- NbCs3O8 in I-42m, #121, in the unit cell of Rb3NbO8: r2SCAN (remark: without LO-TO splitting) top zone-centre optical mode 921 cm⁻¹
- MoSTe in R3m, +1.2% biaxial strain in the (0001) plane: rev-vdW-DF2 (remark: without LO-TO splitting) top zone-centre optical mode 394 cm⁻¹
- scheelite lanthanum niobate, +1.5% (001) biaxial strain, out-of-plane dimension fixed: PET-MAD-S 1.6+D3(BJ) (machine-learned potential) (remark: without LO-TO splitting) top zone-centre optical mode 753 cm⁻¹ [measured: unstrained LaNbO4 (monoclinic fergusonite, C2/c): highest zone-centre phonon 803.4 cm⁻¹ (powder, 300 K, Raman spectroscopy)]
- antifluorite beryllium carbide: r2SCAN (remark: without LO-TO splitting) top zone-centre optical mode 706 cm⁻¹
- RuPbO2S in P4/mmm, #123: MACE-MPA-0 (machine-learned potential) (remark: without LO-TO splitting) top zone-centre optical mode 446 cm⁻¹
- rutile GeO2 in P42/mnm, -2.4% uniaxial strain along [001]: PET-OMAD-S (machine-learned potential) (remark: without LO-TO splitting) top zone-centre optical mode 816 cm⁻¹ [measured: unstrained GeO2 (rutile, P42/mnm): highest zone-centre phonon 870 cm⁻¹ (single crystal, B2g, Raman)]
- ordered Cd0.25Zn0.75S in Pm, #6: PBEsol (remark: without LO-TO splitting) top zone-centre optical mode 340 cm⁻¹
- rhombohedral BFO, under 5 GPa: r2SCAN (remark: without LO-TO splitting) top zone-centre optical mode 654 cm⁻¹ [measured: BiFeO3 (R3c) at ambient pressure: highest zone-centre phonon 598.84 cm⁻¹ (E mode, highest Raman-active mode)]
- wurtzite zinc(II) selenide: PBEsol (remark: without LO-TO splitting) top zone-centre optical mode 214 cm⁻¹ [measured: ZnSe (zincblende, F-43m): highest zone-centre phonon 207 cm⁻¹ (Raman scattering)]
- InGa5As6 in P3m1, #156: PET-OMat-S (machine-learned potential) (remark: without LO-TO splitting) top zone-centre optical mode 258 cm⁻¹
- GaInCu2O4 in P-3m1, #164: PBE (remark: without LO-TO splitting) top zone-centre optical mode 692 cm⁻¹
- AgK5S3 in P-62m, #189, +3% (0001) biaxial strain, out-of-plane dimension fixed: PBEsol (remark: without LO-TO splitting) top zone-centre optical mode 241 cm⁻¹
- LiRu6P4 in P-6m2: SevenNet-0 (machine-learned potential) (remark: doubtful: it relaxed to a cell whose proportions differ from the given one's by over 8%; without LO-TO splitting) top zone-centre optical mode 340 cm⁻¹
- wurtzite zinc(II) oxide in P63mc, #186: LDA (remark: without LO-TO splitting) top zone-centre optical mode 550 cm⁻¹ [measured: highest zone-centre phonon 552 cm⁻¹ (the silent B1 mode, at 10 K, by inelastic neutron scattering, on a single crystal)]
- Cu2CsBr3 in Cmcm, #63: PET-OMat-S (machine-learned potential) (remark: without LO-TO splitting) top zone-centre optical mode 170 cm⁻¹
- ThPtSn in F-43m: PBEsol (remark: without LO-TO splitting) top zone-centre optical mode 143 cm⁻¹
- ZnAu5Pt6 in P-6m2, #187: PET-MAD-S 1.6 (machine-learned potential) (remark: without LO-TO splitting) top zone-centre optical mode 238 cm⁻¹
- GeSi2 in C2/m, +1.2% uniaxial strain along [100]: GFN1-xTB (tight binding) (remark: without LO-TO splitting) top zone-centre optical mode 429 cm⁻¹
- rock-salt SrTe in Fm-3m: revPBE (remark: without LO-TO splitting) top zone-centre optical mode 104 cm⁻¹
- Ga2BP3 in Imm2, #44: PET-MAD-S 1.6 (machine-learned potential) (remark: without LO-TO splitting) top zone-centre optical mode 673 cm⁻¹
- MoO3-II in P21/m: rVV10 (remark: without LO-TO splitting) top zone-centre optical mode 995 cm⁻¹ [measured: MoO3 (orthorhombic alpha, Pnma): highest zone-centre phonon 994 cm⁻¹ (powder, micro-Raman)]
- MoSSe, sheet, +3.6% uniaxial strain along a shortest lattice vector, other dimensions held: Stillinger-Weber (force field) (remark: without LO-TO splitting) top zone-centre optical mode 489 cm⁻¹
- GaInAsSb in P3m1, #156, sheared by +4.5% between the [0001] and [1-100] axes: r2SCAN (remark: without LO-TO splitting) top zone-centre optical mode 238 cm⁻¹
- cubic aluminium phosphide, +2.4% strain applied along the [110] axis: PBE (remark: without LO-TO splitting) top zone-centre optical mode 427 cm⁻¹ [measured: unstrained AlP (zincblende, F-43m): zone-centre TO phonon 54.5 meV]